Computed values

Sn3GeSe8 (space group P-3m1), sheet, 1-layer-thick film
functional: LDA
energy of cleavage: 0.24 J/m²

hexagonal WSi2 (space group P6222), neutral Si vacancy, 27-atom cell
functional: PBEsol
mean outward displacement of first-shell atoms from the defect site: -0.042 Å
displacement d_max of the most displaced host atom: 0.192 Å

Cd2TiSnO6 (space group R3), Al-for-Sn substitution (Al_Sn), sublattice concentration 1/4
functional: PBEsol
remark: doubtful: the moment doesn't fit the electron count, so bands are partly filled on this k-mesh
total magnetization of the cell: 0.829 μ_B
maximum site-projected spin moment: 0.072 μ_B

InAlNSb (space group R3m), (11-20)-oriented surface, slab thickness = 3.8 Å
functional: LDA
electron affinity (EA): 3.90 eV

HfTiVN3 (space group P3m1), neutral Ti vacancy (Vac_Ti), 24-site supercell, all Δμ = 0 relative to the elemental phases
functional: LDA
remark: doubtful: it includes the strain energy of another functional's geometry
ΔE_f: 3.65 eV

hafnium(IV) telluride (space group P-3m1), sheet, 2-layer stack
functional: PBE+D3(BJ)
energy of cleavage: 0.54 J/m²

NbO (space group Pm-3m), Ta substituting for Nb, 1 in 12
functional: r2SCAN
density of electronic states g(E) within roughly 0.4 eV on either side of the Fermi level: 0.350 states/eV per atom

rutile titanium(IV) oxide, (100)-oriented surface, slab thickness = 11.5 Å
functional: HSE06
calculated bandgap: 3.60 eV
expt.: bulk TiO2 (rutile, P42/mnm): band gap = 3.05 eV

AgAl (space group R-3m)
functional: PBE
density of electronic states g(E) within roughly 0.2 eV on either side of the Fermi level: 0.363 states/eV per atom

metallic silver, (111)-oriented surface, slab thickness = 14.0 Å
functional: PBE
density of electronic states g(E) within roughly 0.2 eV on either side of the Fermi level: 0.278 states/eV per atom

ReMoSbS2 (space group Pm)
functional: PBEsol
V/N: 18.2 Å3/atom

ZrTiPt2Se4Te4, sheet
functional: r2SCAN
remark: doubtful
valence band maximum below the vacuum level: 4.98 eV

SnSiO4 (space group Cmmm), B substituting for Si, 1 in 4
functional: PBE
remark: doubtful
total magnetization of the cell: 0.235 μ_B
maximum site-projected spin moment: 0.067 μ_B

IrGa3 (space group P42/mnm), Mn-for-Ir substitution (Mn_Ir), x_Mn = 25%
functional: PBEsol
a-axis lattice constant: 6.434 Å
c: 6.621 Å
average distance from the impurity site to the 8 nearest atoms: 2.402 Å
relative change in volume per atom: -2.097 %

pyrite-type RuS2 (space group Pa-3), neutral S vacancy, 24-atom cell, Ru-rich
functional: LDA
remark: doubtful: it includes the strain energy of another functional's geometry
ΔE_f: 3.34 eV

Ti4CN3 (space group P4/mmm), (110)-oriented surface, slab thickness = 6.4 Å
functional: PBE
surface energy per unit area: 1.30 J/m²

Cs2Mg2Br3I3 (space group P-6m2), neutral Mg vacancy (V_Mg), supercell of 30 atoms
functional: PBEsol
total magnetization of the cell: 2 μ_B
maximum site-projected spin moment: 0.258 μ_B

MnFeNi6 (space group P4/mmm)
functional: LDA
net magnetization: 1.23 μB per atom

Bi2Sb2SeTeS4, sheet
functional: PBE
Γ-point frequency of the computational cell's topmost phonon branch: 255.2 cm-1
mixing energy relative to isostructural Bi2Sb2SeTe5 and Bi2Sb2SeS5 sheets: -6.650 meV per atom

CaB3C3 (space group R3m), neutral B vacancy (V_B), 28-site supercell, all Δμ = 0 relative to the elemental phases
functional: PBEsol
ΔE_f: 1.13 eV

SnSi4C5 (space group P3m1), Ge-for-Sn substitution (Ge_Sn), sublattice concentration 1/4
functional: HSE06@PBE
calculated widest DOS gap near the Fermi level E_F: 1.957 eV
calculated energy separation between the highest filled and lowest empty states: 1.957 eV

monoclinic GaAlO3 (space group C2/m), (001) surface, 22.2 Å film
functional: PBE
remark: doubtful: it includes the strain energy of another functional's geometry
surface energy per unit area: 1.18 J/m²

Zr2SSe2Te (space group P3m1), Bi-for-Te substitution (Bi_Te) (site 2 of 2), sublattice concentration 1/8
functional: MACE-MPA-0 (machine-learned potential)
remark: doubtful: it includes the strain energy of another functional's geometry
substitution energy E_sub: 0.74 eV

1T-hafnium(IV) sulfide
functional: PBE+D3(BJ)
a-axis lattice constant: 3.606 Å
c: 5.769 Å
expt.: a = 3.64 Å (hexagonal)